Calculated properties

We ran r²SCAN+D3(BJ) on the titanium niobium molybdenum sulfide TiNbMo2S8 in P-6m2 and found that its crystallographic density D_x is 4.403 g/cm³, its average nearest-neighbor distance is 2.424 Å, its unit-cell parameter a is 3.247 Å, its c-axis lattice parameter is 24.34 Å and its average of the 6 shortest interatomic distances from the Ti site is 2.409 Å. When the potassium samarium oxide KSmO2 in R-3m is calculated with PBEsol, the crystallographic density D_x is 5.548 g/cm³, the average nearest-neighbor distance is 2.457 Å, the unit-cell parameter a is 3.532 Å, the c-axis lattice parameter is 18.40 Å and the average of the 6 shortest interatomic distances from the K site is 2.796 Å. Experiment gives it a density of 5.43 g/cm³ (α-NaFeO2 type, powder, directly measured, not X-ray density) and a = 3.55, c = 18.55 Å (α-NaFeO2 type, X-ray powder diffraction). We ran r2SCAN on barium rhodate in P63/mmc and found that its crystallographic density D_x is 6.702 g/cm³, its unit-cell parameter a is 5.760 Å and its c-axis lattice parameter is 4.971 Å. We ran r2SCAN on barium zinc tungstate in Fm-3m and found that its crystallographic density D_x is 7.640 g/cm³, its average nearest-neighbor distance is 2.143 Å, its unit-cell parameter a is 8.138 Å and its average of the 12 shortest interatomic distances from the Ba site is 2.879 Å. When it is measured, a = 8.116 Å. We ran r2SCAN on the barium cadmium oxide Ba2CdO3 in I4/mmm and found that its crystallographic density D_x is 6.362 g/cm³, its average nearest-neighbor distance is 2.329 Å, its unit-cell parameter a is 3.830 Å, its c-axis lattice parameter is 15.48 Å and its average of the 6 shortest interatomic distances from the Ba site is 2.726 Å. When NbAuMg intermetallic in P63/mmc is calculated with r2SCAN, the crystallographic density D_x is 9.935 g/cm³, the average nearest-neighbor distance is 2.715 Å, the unit-cell parameter a is 4.726 Å, the c-axis lattice parameter is 5.431 Å and the average of the 3 shortest interatomic distances from the Mg site is 2.720 Å. When MgSc2Ir intermetallic in P4/mmm is calculated with r2SCAN, the crystallographic density D_x is 6.220 g/cm³, the average nearest-neighbor distance is 2.865 Å, the unit-cell parameter a is 3.138 Å, the c-axis lattice parameter is 8.307 Å and the average of the 8 shortest interatomic distances from the Ir site is 2.774 Å. We ran r2SCAN on SrB6 in Pm-3m (-2.25% uniaxial strain along [110]) and found that its crystallographic density D_x is 3.481 g/cm³, its average nearest-neighbor distance is 1.884 Å, its shortest B–neighbor distance in the first coordination shell is 1.690 Å, its maximum distance from B to its first-shell neighbors is 1.760 Å and its avg. transverse strain ε_T is 0.561 %. Measurements on unstrained SrB6 (Pm-3m) find a density of 3.39 g/cm³ (288 K). We ran r²SCAN+D3(BJ) on C6Al2Cl10N2Se4 in P-1 and found that its crystallographic density D_x is 2.458 g/cm³, its average nearest-neighbor distance is 1.787 Å, its unit-cell parameter a is 7.056 Å, its b lattice parameter is 7.292 Å, its c-axis lattice parameter is 11.79 Å and its d_avg (Se site to first-shell neighbours) is 1.796 Å. We ran r2SCAN on UNi4Al intermetallic in F-43m (+2% biaxial strain in the (001) plane) and found that its crystallographic density D_x is 10.32 g/cm³, its average nearest-neighbor distance is 2.512 Å, its shortest Al–neighbor distance in the first coordination shell is 2.772 Å, its maximum distance from Al to its first-shell neighbors is 2.968 Å and its lattice strain perpendicular to the (001) planes is -2.383 %. When Ir3AgCu2 intermetallic in P3m1 is calculated with r2SCAN, the crystallographic density D_x is 16.07 g/cm³, the average nearest-neighbor distance is 2.610 Å, the unit-cell parameter a is 2.704 Å, the c-axis lattice parameter is 13.24 Å and the average of the 12 shortest interatomic distances from the Ir site is 2.719 Å. We ran r2SCAN on CuBaO6I in P-31c and found that its crystallographic density D_x is 5.258 g/cm³, its average nearest-neighbor distance is 1.984 Å, its unit-cell parameter a is 5.182 Å and its c-axis lattice parameter is 11.51 Å. When MoSrAsO2 in P4/mmm is calculated with r2SCAN, the crystallographic density D_x is 5.854 g/cm³, the average nearest-neighbor distance is 2.290 Å, the unit-cell parameter a is 4.051 Å, the c-axis lattice parameter is 5.020 Å and the average of the 2 shortest interatomic distances from the As site is 2.510 Å. When the manganese aluminum germanide MnAl6Ge2 in P-62m is calculated with PBEsol, the crystallographic density D_x is 4.244 g/cm³, the average nearest-neighbor distance is 2.510 Å, the unit-cell parameter a is 6.878 Å, the c-axis lattice parameter is 3.458 Å and the average of the 9 shortest interatomic distances from the Ge site is 2.730 Å. We ran r²SCAN+D3(BJ) on tantalum disulfide in P-6m2 and found that its crystallographic density D_x is 7.006 g/cm³, its average nearest-neighbor distance is 2.467 Å, its unit-cell parameter a is 3.321 Å, its c-axis lattice parameter is 24.32 Å and its average of the 3 shortest interatomic distances from the S site is 2.467 Å. As measured, TaS2 (hexagonal) has a density of 6.86 g/cm³ (298 K). When HgSr3Sb2O9 in P-3m1 is calculated with HSE06, the crystallographic density D_x is 6.681 g/cm³, the average nearest-neighbor distance is 2.152 Å, the unit-cell parameter a is 5.760 Å, the c-axis lattice parameter is 7.361 Å and the average of the 6 shortest interatomic distances from the Hg site is 2.251 Å. When the tin zinc selenide SnZnSe2 in I-42d is calculated with PBEsol, the crystallographic density D_x is 5.786 g/cm³, the average nearest-neighbor distance is 2.561 Å, the unit-cell parameter a is 6.971 Å, the c-axis lattice parameter is 8.080 Å and the average of the 4 shortest interatomic distances from the Sn site is 2.911 Å. We ran r2SCAN on the silver bismuth oxide Ag3BiO6 in Cmmm and found that its crystallographic density D_x is 7.728 g/cm³, its average nearest-neighbor distance is 2.063 Å, its unit-cell parameter a is 7.236 Å, its b lattice parameter is 10.46 Å, its c-axis lattice parameter is 3.569 Å and its d_avg (Ag site to first-shell neighbours) is 2.124 Å. When Ti3MoAl2 intermetallic in Cmmm is calculated with r2SCAN, the crystallographic density D_x is 5.092 g/cm³, the average nearest-neighbor distance is 2.699 Å, the unit-cell parameter a is 4.391 Å, the b lattice parameter is 13.03 Å, the c-axis lattice parameter is 3.345 Å and the average of the 14 shortest interatomic distances from the Al site is 2.944 Å. We ran r2SCAN on PtPd2Ga intermetallic in P4/mmm and found that its crystallographic density D_x is 13.41 g/cm³, its average nearest-neighbor distance is 2.743 Å, its unit-cell parameter a is 3.879 Å, its c-axis lattice parameter is 3.930 Å and its average of the 12 shortest interatomic distances from the Ga site is 2.755 Å. We ran r2SCAN on zinc diarsenide in I4122 and found that its crystallographic density D_x is 5.552 g/cm³, its average nearest-neighbor distance is 2.474 Å, its unit-cell parameter a is 7.649 Å, its c-axis lattice parameter is 4.401 Å and its minimum distance from Zn to any other atom is 2.554 Å. When ZnAs2 (P21/c) is measured, the density is 5.08 g/cm³. When PoPBr in P3m1 is calculated with r²SCAN+D3(BJ), the crystallographic density D_x is 6.368 g/cm³, the average nearest-neighbor distance is 2.881 Å, the unit-cell parameter a is 3.963 Å, the c-axis lattice parameter is 6.131 Å and the average of the 6 shortest interatomic distances from the P site is 3.038 Å. When the tin platinum sulfide SnPt3S8 in C2/m is calculated with r²SCAN+rVV10, the crystallographic density D_x is 6.664 g/cm³, the average nearest-neighbor distance is 2.407 Å, the unit-cell parameter a is 22.46 Å, the b lattice parameter is 3.578 Å, the c-axis lattice parameter is 6.189 Å and the lattice parameter β (conventional cell) is 105.8 °. We ran HSE06 on the magnesium mercury zinc telluride Mg2HgZn2Te5 in I-4m2 and found that its crystallographic density D_x is 5.274 g/cm³, its average nearest-neighbor distance is 2.727 Å, its unit-cell parameter a is 4.481 Å, its c-axis lattice parameter is 31.93 Å and its average of the 4 shortest interatomic distances from the Hg site is 2.823 Å.